Compound; Symmetry; Case; experimental value; Theory; Remark; Result
BeHgZnS3; Imm2; Sb substituting for S (next to 2 Be), 1 in 15; -; HSE; -; "calculated widest DOS gap near the Fermi level E_F 0.829 eV; calculated HOMO-LUMO gap 0.746 eV; net spin magnetisation per cell 1 μB; largest atomic spin magnetic moment 0.179 μB"
Cd2P2O7; P-1; neutral P vacancy (site 1 of 2), 44-atom cell, from the pure elements; -; r²SCAN; -; formation enthalpy 11.4 eV
monoclinic Ag2PbBr4; C2/m; (110)-oriented surface, d_slab = 12.7 Å; -; GGA-PBEsol; -; calculated E_g (direct) 2.589 eV
trigonal BaSi2; P-3m1; -; volume = 25.20 Å³/atom (diffraction); mBEEF; -; cell volume per atom 25 Å3/atom
monoclinic MgSnGeO3; Cm; -; -; HSE; doubtful: it includes the strain energy of another functional's geometry; energy of mixing ΔE_mix (reference states: MgSn2O3 and MgGe2O3, both in space group C2/m) 14.96 meV atom⁻¹
tetragonal RhPd8; I4/mmm; (110)-oriented surface, d_slab = 17.4 Å; -; GGA-PBEsol; -; calculated band-gap energy 0.0 eV
rhombohedral BaAu2Sn; R-3m; -; -; r²SCAN+SOC; doubtful: it includes the strain energy of another functional's geometry; enthalpy of formation -0.6 eV atom⁻¹
ordered Hf0.75Ti0.25SSe; -; yttrium incorporated on the hafnium sublattice (site 2 of 3) in a sheet, 1/9 substitution; -; HSE; -; "calculated widest DOS gap near the Fermi level E_F 1.077 eV; calculated HOMO-LUMO gap 0.000 eV"
trigonal CaAu2AgZn2; P-3m1; -; -; r²SCAN; -; "unit cell dimension a 4.464 angstrom; lattice parameter c 6.649 angstrom; crystal density 9.733 g/cm3; nearest-neighbor distance averaged over all atoms 2.731 angstrom; minimum distance between any two atoms 2.588 angstrom"
monoclinic CdAs2; P21/c; (001)-oriented surface, d_slab = 8.2 Å; -; HSE; doubtful: the cells may differ in a second way, such as a distortion that only some of them made, so their differences needn't come from the stated change; electron affinity (EA) 3.8 eV
tetragonal TiVAl2; I4/mmm; (100)-oriented surface, d_slab = 11.6 Å; -; DFT-LDA; doubtful: it includes the strain energy of another functional's geometry; surface energy γ 2.0 J/m²
Hf2ZrS4Se2; -; V substituting for Zr in a sheet, 1 in 4; -; HISS; doubtful: the run may have ended in a false, metastable or unconverged electronic or spin state; electron affinity (EA) 6.8 eV
trigonal ordered NbS0.5Se0.5Te; P3m1; -; -; DFT-LDA; doubtful: the cell's symmetry or starting geometry may have kept it from a lower structure; density of states within about 0.4 eV of the Fermi energy 0.721 states/eV per atom
Fe3PtNi3; I4mm; -; -; GGA-PBEsol; doubtful: it relaxed to a cell whose proportions differ from the given one's by over 8%; net magnetization 1.4 μB per atom
orthorhombic ZnGeN2; Pna21; V substituting for Ge, 1 in 8; -; HSE; doubtful: it includes the strain energy of another functional's geometry; substitution energy E_sub -1.4 eV
orthorhombic Mn5Fe3; Cmmm; neutral missing iron atom (next to 4 Fe and 8 Mn), 32-atom host supercell; -; r²SCAN+rVV10; doubtful: the result may owe much to the strain of another method's geometry; "density of states within about 0.4 eV of the Fermi energy 0.887 states/eV per atom; near-E_F spin polarization -16.58 %; net spin magnetisation per cell 99.16 μB; largest atomic spin magnetic moment 3.549 μB"